Computed values

Task: estimate the r2SCAN+U result for trirutile-type NiTa$_{2}$O$_{6}$.
Answer: cell volume per atom 11 A^3/atom
Experiment gives it a volume of 11.33 Å³/atom (diffraction).

Q: What does r2SCAN give for MgFe7V4O16 (P2/m)?
A: The cell volume per atom is 10 A^3/atom.

Task: estimate the r2SCAN result for orthorhombic LiFe$_{2}$NbO$_{6}$ (Pbcn).
Answer: cell volume per atom 11 A^3/atom

Task: estimate the r2SCAN result for triclinic Pt$_{3}$C (P$\bar{1}$).
Answer: cell volume per atom 14 A^3/atom

Task: estimate the r2SCAN result for orthorhombic ZrCo$_{3}$Ge$_{3}$ (Fmmm).
Answer: cell volume per atom 14 A^3/atom

Q: What does r2SCAN give for monoclinic Ca$_{2}$FeGeO$_{6}$ (P2$_{1}$/c)?
A: The cell volume per atom is 11 A^3/atom.

Q: What does r2SCAN give for orthorhombic Mo$_{4}$CH$_{2}$ (Pbam)?
A: The cell volume per atom is 10 A^3/atom.

Task: estimate the r2SCAN result for tetragonal BaPtI$_{4}$ (I4/mcm).
Answer: cell volume per atom 41 A^3/atom

Task: estimate the r2SCAN+U result for monoclinic AgV$_{2}$O$_{5}$ (C2/m).
Answer: cell volume per atom 12 A^3/atom

Task: estimate the SCAN result for cubic Na$_{4}$SiTe$_{4}$ (P$\bar{4}$3m).
Answer: cell volume per atom 30 A^3/atom

Task: estimate the r2SCAN+rVV10 result for orthorhombic Hf$_{2}$SnO$_{6}$ (Pbcn).
Answer: cell volume per atom 12 A^3/atom

Task: estimate the r2SCAN result for hexagonal Cs$_{5}$PtAu$_{3}$ (P6$_{3}$/mmc).
Answer: cell volume per atom 39 A^3/atom

Q: What does r2SCAN give for monoclinic TiWO$_{4}$ (C2/m)?
A: The cell volume per atom is 11 A^3/atom.

Q: What does r2SCAN+rVV10 give for CoRu2S6 (Pbca)?
A: The cell volume per atom is 15 A^3/atom.

Q: What does r2SCAN give for tetragonal Au$_{4}$O$_{5}$Te (I$\bar{4}$m2)?
A: The cell volume per atom is 16 A^3/atom.

Task: estimate the r2SCAN+U result for monoclinic Mg$_{3}$Fe$_{9}$O$_{16}$ (P2).
Answer: cell volume per atom 11 A^3/atom

Q: What does r2SCAN give for trigonal LaTiAg$_{6}$ (P3m1)?
A: The cell volume per atom is 20 A^3/atom.

Q: What does r2SCAN+rVV10 give for B1 CsI?
A: The cell volume per atom is 56 A^3/atom.
When CsI (Pm-3m) is measured, the volume is 47.62 Å³/atom (diffraction).

Task: estimate the r2SCAN+rVV10 result for Au2Sc2SnS4 (C2/m).
Answer: cell volume per atom 21 A^3/atom

Q: What does r2SCAN give for orthorhombic Ba$_{2}$GeO$_{3}$ (Pnma)?
A: The cell volume per atom is 19 A^3/atom.

Q: What does r2SCAN give for rhombohedral Nb$_{2}$Cr$_{2}$C$_{3}$ (R$\bar{3}$m)?
A: The cell volume per atom is 11 A^3/atom.

Q: What does r2SCAN+rVV10 give for cubic Au$_{2}$S (Pn$\bar{3}$m) (no spin)?
A: The cell volume per atom is 24 A^3/atom.
Measurements on Au2S (Pn-3m) find a volume of 21.09 Å³/atom (diffraction).

Task: estimate the r2SCAN+U+rVV10 result for cubic PbMnO$_{3}$ (Fd$\bar{3}$m).
Answer: cell volume per atom 12 A^3/atom

Task: estimate the r2SCAN result for tetragonal Cu$_{3}$Zn$_{2}$O$_{5}$ (P4$_{2}$/mmc).
Answer: cell volume per atom 11 A^3/atom